{"compound": "SnSe2", "space_group": "I-42d", "system": "-1.5% uniaxial strain along [110]", "method": "PBEsol", "remark": "doubtful: it relaxed to a cell whose proportions differ from the given one's by over 8%", "volume [Å³/atom]": 29.9, "measured": "unstrained SnSe2 (P-3m1): volume 25.74 Å³/atom (diffraction)"}
{"compound": "LaNiSb", "space_group": "P63/mmc", "method": "PBEsol", "resistivity times mean free path, ρλ (along c) [10⁻¹⁶ Ω m²]": 91.00}